DFT results

According to SCAN, PtNi3Si2 (space group P-6m2) (at 3 GPa) has a volume of 11.5 Å^3/atom. At the PBEsol level, trigonal Ga₆NP₅ (space group P3m1, no. 156) (+1% (0001) biaxial strain) shows a volume of 18.9 Å^3/atom. At the MACE-MPA-0 (machine-learned potential) level, β′-RuTa (-0.5% (100) biaxial strain) shows a volume of 15.9 Å^3/atom. Measurements on unstrained RuTa (P4/mmm) find a volume of 15.79 Å³/atom (diffraction). According to PET-OMAD-S (machine-learned potential), tetragonal Ge₂NbSc₂Ti (space group P4̄m2, no. 115) (-3% (001) biaxial strain) has a volume of 17.5 Å^3/atom.